- zinc-blende InP in F-43m: RPBE+D3(BJ) theoretical VBM–CBM gap 0.54 eV [measured: band gap 1.35 eV (300 K)]
- LuReNiAl in F-43m, (110) surface, 6.7 Å film: PBE+rVV10L WF 3.94 eV
- SrH2 (strontium hydride) in Fm-3m, no. 225, (111) surface plane, 10.2 Å thick film: GGA-PBE ionization potential (IP) 4.16 eV
- MgPb4SnSe2S4 in Pm, no. 6: GLLB-SC reciprocal of the direction-averaged inverse hole effective mass 0.155 m₀
- Na2S in Pnma, (010) surface, 10.8 Å film: GGA-PBEsol ionization potential (IP) 4.13 eV
- ordered Si0.5Ge0.5O2 in P1, no. 1: GGA-PBEsol theoretical VBM–CBM gap 4.33 eV
- LaGe2TaO8 in I-4m2, no. 119: r²SCAN (remark: doubtful) reciprocal of the direction-averaged inverse hole effective mass 0.848 m₀
- Bi3SbSe3Te3 in Cm, no. 8, ultrathin sheet, number of layers: 1: PBE+D3(BJ) (remark: doubtful) ionization potential (IP) 5.42 eV
- ZrTiFe2H2 in Amm2, (010) surface, 6.0 Å film: r²SCAN (remark: doubtful: it includes the strain energy of another functional's geometry) E_surf 1.43 J m-2
- InAlAsSb in R3m, no. 160, (11-20) surface plane, 8.8 Å thick film: SevenNet-l3i5 (machine-learned potential) E_surf 0.45 J m-2
- SrBiSbO6 in P312, no. 149: PBEsol+D3(BJ) elastic Debye temperature θ_D 335.8 K
- rock-salt lanthanum antimonide in Fm-3m, no. 225, (001) surface plane, 19.4 Å thick film: GGA-PBE mean density of states in a window of roughly ±0.2 eV centred on E_F 0.119 states/eV per atom
- Mg2CdZnO4 in R-3m, no. 166, (11-20) surface plane, 7.7 Å thick film: GGA-PBE EA 4.10 eV
- ordered Ta0.25Nb0.75P in C2, no. 5: PET-MAD-S 1.6 (machine-learned potential) atomic volume 15.9 Å^3/atom
- Ta2Mo2AsP3 in Cm, no. 8, (010) surface plane, 5.0 Å thick film: r2SCAN+SOC WF 4.63 eV
- 1T-hafnium diselenide in P-3m1, no. 164, ultrathin sheet, 2 monolayers: LAK EA 4.90 eV
- Ta2WMo2 in C2/m, no. 12, (100) surface plane, 6.5 Å thick film: GGA-PBE mean nearest-neighbour distance 2.645 Å, separation of the film's two opposite outermost atomic planes 4.913 Å, smallest interatomic separation 2.594 Å
- Ga3AlAs2Bi2 in Cm, no. 8, (010) surface plane, 6.5 Å thick film: GGA-PBE E_surf 0.42 J m-2
- Cs2SnBrCl5 in I4mm, no. 107: LDA reciprocal of the direction-averaged inverse hole effective mass 1.032 m₀, maximum zone-centre phonon frequency ω_max of the modelled cell 288.7 cm⁻¹, ΔE_mix vs. Fm-3m Cs2SnCl6 and Fm-3m Cs2SnBr6 3.741 meV/atom
- IrTe2 (iridium ditelluride) in C2/m, no. 12, (010) surface plane, 8.0 Å thick film: GGA-PBE theoretical VBM–CBM gap 0.00 eV [measured: bulk IrTe2 (C2/m): band gap 0 eV (a metal, no gap)]
- Al5InP3As3 in Cm: r²SCAN reciprocal of the direction-averaged inverse hole effective mass 0.329 m₀, ΔE_mix vs. Cm In2PAs and Cm Al2PAs 8.638 meV/atom
- Ni4BiAs3P4 in P1, no. 1: PET-OMat-S (machine-learned potential) atomic volume 15.7 Å^3/atom
- BAlAsSb in P3m1, no. 156, (11-20) surface plane, 7.5 Å thick film: LDA theoretical VBM–CBM gap 0.20 eV
- Li2PtOsO6 in R-3, no. 148, substitutional vanadium impurity at the osmium site, substitution level 1/4: GGA-PBE mean density of states in a window of roughly ±0.4 eV centred on E_F 0.334 states/eV per atom
- Bi2Sb2SeTe5, substitutional tin impurity at the antimony site (next to 1 Se and 5 Te) in a sheet, substitution level 1/4: GGA-PBEsol (remark: doubtful) WF 4.82 eV
- zinc-blende indium antimonide, (110) surface plane, 11.4 Å thick film: LDA ionization potential (IP) 4.70 eV [measured: ionisation energy 4.77 eV (single crystal, (110) face, 300 K, p-type, 5e14 cm-3, photoelectric emission)]
- ordered Hf0.5Zr0.5O2 in P-4m2, no. 115, neutral zirconium-on-hafnium antisite, 24-atom cell, μ_i = μ_i(pure element): MACE-MPA-0 (machine-learned potential) defect formation energy 0.59 eV
- ScGaBi2O6 in R3, no. 146: GGA-PBE density 7.809 g/cm^3, mean nearest-neighbour distance 2.075 Å, lattice constant a 5.686 Å, lattice constant c 14.32 Å, average nearest-neighbor distance around Sc (CN = 6) 2.135 Å, average nearest-neighbor distance around Ga (CN = 6) 2.046 Å
- SnZnSe2 in R3m, no. 160, substitutional bismuth impurity at the selenium site (next to 3 Sn), substitution level 1/14: PBEsol+D3(BJ) theoretical largest energy gap near the Fermi level 0.305 eV, theoretical energy separation between the highest filled and lowest empty states 0.000 eV
- orthorhombic barium hydride, substitutional lanthanum impurity at the barium site, substitution level 1/8: GGA-PBEsol substitution energy E_sub 0.42 eV
- FeMoSi2, (001)-cut slab, thickness t ≈ 9 Å (ordered-cell indices), Ta substitution at the outermost Mo sites: GGA-PBEsol net magnetization 0.14 μB per atom
- CrSiTe3 (chromium silicon telluride) in R-3, no. 148: rVV10 lattice constant a 6.897 Å, lattice constant c 20.69 Å [measured: a = 6.747 Å (hexagonal)]